First-principles data

| Compound | Space group | Theory | Cohesive energy [eV/atom] | experiment |
|---|---|---|---|---|
| Ba₂InO₆P | Fm3̄m, no. 225 | AFQMC | 5.110 | - |
| Ca₃O₄Sr | Pm3̄m, no. 221 | AFQMC | 5.402 | - |
| O₄PRb₂Tl | Imm2, no. 44 | AFQMC | 4.428 | - |
| cubic BAs | F-43m | AFQMC | 4.630 | - |
| LiAlSe₂ (lithium aluminum diselenide) | P4̄m2, no. 115 | AFQMC | 3.720 | - |
| BS (boron monosulfide) | Fmm2, no. 42 | AFQMC | 5.017 | - |
| LiTe | P1̄, no. 2 | AFQMC | 2.854 | - |
| wurtzite boron monophosphide | P6₃mc, no. 186 | AFQMC | 5.250 | BP (F-43m): cohesive energy 5.14 eV per atom (with the zero-point energy taken out) |
| BaBi₂Se₄ | R3̄m, no. 166 | AFQMC | 3.408 | - |
| AlBiO₃ | Amm2, no. 38 | AFQMC | 5.190 | - |
| BiSSbSe₂ | P3m1, no. 156 | AFQMC | 3.085 | - |
| S₂Sb | C2/m, no. 12 | AFQMC | 3.182 | - |
| AlAs₂B | P4̄m2, no. 115 | AFQMC | 4.071 | - |
| CsF₃Li₂ | I4/mmm, no. 139 | AFQMC | 4.168 | - |
| chalcopyrite AgAlS2 | I-42d | AFQMC | 4.079 | - |
| Al₂Te₃ (dialuminum tritelluride) | Imm2, no. 44 | AFQMC | 3.432 | Al2Te3 (phase not stated): cohesive energy 3.36 eV per atom (heats of formation) |
| HKNaSb | P3m1, no. 156 | AFQMC | 2.132 | - |
| Ca₂CdO₃ | Immm, no. 71 | AFQMC | 4.753 | - |
| Cl₃InMg | Pm3̄m, no. 221 | AFQMC | 3.381 | - |
| CsAsSTe | R3m | AFQMC | 2.780 | - |
| AgCNTe | Cm | AFQMC | 4.003 | - |
| Cl₂FHSr₂ | P4̄m2, no. 115 | AFQMC | 4.269 | - |
| NaInGeO4 | I-4 | AFQMC | 4.474 | - |
| LiSbTe₂ | R3̄m, no. 166 | AFQMC | 2.813 | - |